In2GaAlO6 in P-6m2, +2.4% strain along [0001], no Poisson relaxation by optB88-vdW => directional harmonic mean hole mass ⟨1/m_h*⟩⁻¹ 1.984 mₑ
Ba2SrSeO6 in R-3, using the Ba2SrWO6 cell parameters by PBEsol (remark: doubtful) => directional harmonic mean hole mass ⟨1/m_h*⟩⁻¹ 3.187 mₑ
Cs2Na2OBr2 in I4/mmm by PBE+D3(BJ) (remark: doubtful) => directional harmonic mean hole mass ⟨1/m_h*⟩⁻¹ 1.088 mₑ
CsHgSbSe3 in Cmc21, (100)-plane biaxial strain: +2% by LDA => directional harmonic mean hole mass ⟨1/m_h*⟩⁻¹ 0.582 mₑ, strain-induced change in total energy 2.768 meV/atom, mean biaxial stress (tension positive) 0.747 GPa
R-phase BiFeO3, (0001)-plane biaxial strain: +2.25% by TPSS => directional harmonic mean hole mass ⟨1/m_h*⟩⁻¹ 3.651 mₑ, max. atomic spin moment m_s 3.768 μB; vs experiment: BiFeO3 (R3c): ordered moment 3.9 μB (for Fe, give or take 0.2, including the spin that spreads onto neighbouring oxygen, at 5 K, by inelastic neutron scattering, on a single crystal)
wurtzite AlN by LDA => directional harmonic mean hole mass ⟨1/m_h*⟩⁻¹ 0.702 mₑ
Zn5S4Te in I-4m2 by PBEsol => directional harmonic mean hole mass ⟨1/m_h*⟩⁻¹ 0.452 mₑ
PtBrCl in Cc by LDA => directional harmonic mean hole mass ⟨1/m_h*⟩⁻¹ 0.975 mₑ, Hill shear modulus 11.97 GPa, VRH Young's modulus 31.61 GPa, maximum zone-centre vibrational frequency of the computational cell 316.6 cm^-1, Poisson's ratio (Hill) 0.321
tetragonal YOCl in P4/nmm, +3% biaxial strain in the (001) plane by PBEsol => directional harmonic mean hole mass ⟨1/m_h*⟩⁻¹ 1.022 mₑ, strain-induced change in total energy 11.27 meV/atom, mean biaxial stress (tension positive) 3.634 GPa
InGaCdO4 in R3m, [1-100], [11-20] shear strain component = +2.25% by PBE+D3(BJ) => directional harmonic mean hole mass ⟨1/m_h*⟩⁻¹ 0.911 mₑ, strain-induced change in total energy 0.812 meV/atom, shear component of the stress tensor 0.880 GPa
ZrO2 in P42/nmc, [001], [100] shear strain component = +1.5% by r2SCAN (remark: doubtful) => directional harmonic mean hole mass ⟨1/m_h*⟩⁻¹ 1.516 mₑ
CuAu-ordered Ga2PAs in P-4m2, +0.8% biaxial strain in the (001) plane by PBE+D3 => directional harmonic mean hole mass ⟨1/m_h*⟩⁻¹ 0.118 mₑ, strain-induced change in total energy 1.066 meV/atom, mean biaxial stress (tension positive) 0.954 GPa
Ga2AlAs3 in P3m1 by r2SCAN => directional harmonic mean hole mass ⟨1/m_h*⟩⁻¹ 0.162 mₑ
ordered Mg0.5Zn0.5O in Cm, +4.5% strain applied along the [001] axis by PBE => directional harmonic mean hole mass ⟨1/m_h*⟩⁻¹ 0.885 mₑ, strain-induced change in total energy 9.000 meV/atom, tension-positive uniaxial stress 5.413 GPa
ordered Ge0.1Si0.9 in Cm, external pressure of 1.5 GPa by PBEsol => directional harmonic mean hole mass ⟨1/m_h*⟩⁻¹ 0.210 mₑ
ScGa2AlN4 in P-42m, (001)-plane biaxial strain: +1% by GLLB-SC => directional harmonic mean hole mass ⟨1/m_h*⟩⁻¹ 1.690 mₑ
Mg2CdZn2O5 in R3m by PBE => directional harmonic mean hole mass ⟨1/m_h*⟩⁻¹ 0.929 mₑ
La2YAl3O9 in P-3m1, -0.8% uniaxial strain along [11-20] by r²SCAN+D3(BJ)-ATM (remark: doubtful) => directional harmonic mean hole mass ⟨1/m_h*⟩⁻¹ 0.875 mₑ
ordered Sn0.2Si0.8C in I-4m2 by r2SCAN => directional harmonic mean hole mass ⟨1/m_h*⟩⁻¹ 0.516 mₑ, Hill shear modulus 167.5 GPa, VRH Young's modulus 395.4 GPa, stiffness matrix element C11 469.1 GPa, stiffness matrix element C12 24.14 GPa
Na2WO4 in Fd-3m, -3% strain applied along the [111] axis by PBEsol => directional harmonic mean hole mass ⟨1/m_h*⟩⁻¹ 4.237 mₑ, strain-induced change in total energy 2.736 meV/atom, tension-positive uniaxial stress -2.153 GPa
NaLi3H8N4 in C2, external pressure of 4.5 GPa by PBEsol => directional harmonic mean hole mass ⟨1/m_h*⟩⁻¹ 3.338 mₑ
cubic perovskite CsCdBr3 in Pm-3m, using the CsGeBr3 cell parameters by r2SCAN (remark: doubtful) => directional harmonic mean hole mass ⟨1/m_h*⟩⁻¹ 1.294 mₑ
AlNbO4 in P21/c, external pressure of 6 GPa by PW91 => directional harmonic mean hole mass ⟨1/m_h*⟩⁻¹ 1.588 mₑ
ordered Cd0.75Zn0.25Se in P3m1, +3% strain applied along the [11-20] axis by PW91 => directional harmonic mean hole mass ⟨1/m_h*⟩⁻¹ 0.196 mₑ
SnWO5 in Cc by PBEsol (remark: doubtful) => directional harmonic mean hole mass ⟨1/m_h*⟩⁻¹ 6.081 mₑ
LaSbO3 in P21/m by LDA (remark: doubtful) => directional harmonic mean hole mass ⟨1/m_h*⟩⁻¹ 1.914 mₑ
OsSnSe in Pmn21 by PBE (remark: doubtful) => directional harmonic mean hole mass ⟨1/m_h*⟩⁻¹ 1.094 mₑ
Cu2O in Pn-3m, +1% strain applied along the [110] axis by PBEsol => directional harmonic mean hole mass ⟨1/m_h*⟩⁻¹ 0.355 mₑ, strain-induced change in total energy 0.021 meV/atom, tension-positive uniaxial stress 0.086 GPa; vs experiment: unstrained Cu2O (Pn-3m): hole mass 0.7 m_e
YTaO4 in P-4m2 by PBEsol => directional harmonic mean hole mass ⟨1/m_h*⟩⁻¹ 1.329 mₑ
LuSi2TaO8 in I-4 by PBE => directional harmonic mean hole mass ⟨1/m_h*⟩⁻¹ 1.536 mₑ
Ti2Ni2AlP in R3m by r2SCAN => directional harmonic mean hole mass ⟨1/m_h*⟩⁻¹ 0.818 mₑ
half-Heusler ScNiSb by PBE (remark: doubtful: the gap is so narrow that the bands may be inverted) => directional harmonic mean hole mass ⟨1/m_h*⟩⁻¹ 0.354 mₑ